Calculated properties

crystal & space group & case & theory & atomic volume [A^3/atom] & experimental value \\
\hline
MgTe & R-3m & - & vdW-DF & 36.0 & MgTe (P63mc): volume 33.00 Å³/atom (diffraction) \\
Cu2HgGeS2Te2 & Fmm2 & +0.8% biaxial strain in the (010) plane & DFT (r2SCAN) & 24.4 & - \\
ZrTi2Ru & P4/mmm & - & rev-vdW-DF2 & 16.9 & - \\
sudovikovite (PtSe2) & - & - & vdW-DF2 & 25.1 & volume 20.18 Å³/atom (diffraction) \\
Cs3H2F & Immm & - & PBEsol+D3(BJ) & 27.1 & - \\
Ga2BAs2Sb & Imm2 & - & revTPSS & 21.1 & - \\
NaMoCl6 & R-3 & - & DFT-PBEsol & 24.8 & - \\
V5Pd & P4/mmm & - & DFT (r2SCAN) & 13.5 & - \\